How well do first-principles methods describe CsSi (P-43n)?

### Volume
| source | value | notes |
|---|---|---|
| DFT-r2SCAN | 39.43 Å³/atom | calculated |
| r2SCAN+rVV10 | 38.02 Å³/atom | calculated |
| lab | 38.53 Å³/atom | 293 K, diffraction |